{"compound": "monoclinic SbIn3Se6", "space_group": "No. 11", "method": "SevenNet-l3i5+D3(BJ) (machine-learned potential)", "E_f [eV/atom]": -0.44}
{"compound": "tetragonal GdAuOSe", "space_group": "No. 129", "method": "r2SCAN", "E_f [eV/atom]": -1.97}
{"compound": "orthorhombic VRuCoNi", "space_group": "No. 47", "method": "LDA", "near-Fermi-level density of states (DOS, window half-width ≈ 0.2 eV) [states/eV per atom]": 1.072, "average Fermi velocity [10⁵ m/s]": 2.555, "spin polarisation in the vicinity of the Fermi level [%]": 4.59, "maximum atom-resolved spin moment [μB]": 0.340}
{"compound": "tetragonal Ti3Ta5", "space_group": "No. 123", "method": "r2SCAN-L", "remark": "doubtful", "absorption index k at 589 nm": 2.150}
{"compound": "tetragonal SrPbMo2O8", "space_group": "No. 82", "method": "PBEsol", "calculated min. direct gap [eV]": 3.230}
{"compound": "hexagonal BaPdO3", "space_group": "No. 194", "method": "optB86b-vdW", "remark": "doubtful: it includes the strain energy of another functional's geometry", "E_f [eV/atom]": -1.69}
{"compound": "SrAuAl2Ge", "space_group": "I4mm", "system": "at 0.5 GPa", "method": "r2SCAN", "volume change [%]": -0.645}
{"compound": "LiLuPtGe", "space_group": "F-43m", "method": "HSE06", "E_f [eV/atom]": -0.96}
{"compound": "triclinic Ba2Se3", "space_group": "No. 2", "method": "r2SCAN", "calculated bandgap energy [eV]": 1.53}
{"compound": "Ga3Al3Sb2PAs3", "space_group": "Cm", "system": "+3% uniaxial strain along [100]", "method": "GW (G₀W₀@r2SCAN)", "calculated bandgap energy [eV]": 1.53}
{"compound": "trigonal W2Ru7Co", "space_group": "No. 156", "method": "r2SCAN", "near-Fermi-level density of states (DOS, window half-width ≈ 0.2 eV) [states/eV per atom]": 0.853, "spin polarisation in the vicinity of the Fermi level [%]": -3.14, "maximum atom-resolved spin moment [μB]": 1.526}
{"compound": "tetragonal Ni2CrS4", "space_group": "No. 121", "method": "r2SCAN+rVV10", "E_f [eV/atom]": -0.55}
{"compound": "cubic Na3AuTe2", "space_group": "No. 214", "method": "PBEsol", "V/N [Å3/atom]": 29.9}
{"compound": "cubic TaW2Al", "space_group": "No. 225", "system": "on the lattice of TaW2Cu", "method": "HSE06", "near-Fermi-level density of states (DOS, window half-width ≈ 0.2 eV) [states/eV per atom]": 0.670, "average Fermi velocity [10⁵ m/s]": 5.775}
{"compound": "cubic Si3N4", "system": "-0.8% uniaxial strain along [110]", "method": "r2SCAN", "remark": "doubtful: the differences between the cells may be largely numerical noise or rounding", "conduction-band effective mass [m₀]": 0.38, "observed": "Si3N4 (amorphous): electron mass = 0.5 m_e (film, approximate value)"}
{"compound": "wolframite-type NiMoO4", "space_group": "No. 13", "system": "-1% biaxial strain in the (001) plane", "method": "PBEsol", "maximum atom-resolved spin moment [μB]": 1.439, "elastic strain energy [meV/atom]": 2.012, "average of the two in-plane principal stresses (tension taken as positive) [GPa]": -2.840, "observed": "unstrained NiMoO4 (C2/m): ordered moment = 1.45 μB (for Ni, 1.5 K, neutron powder diffraction)"}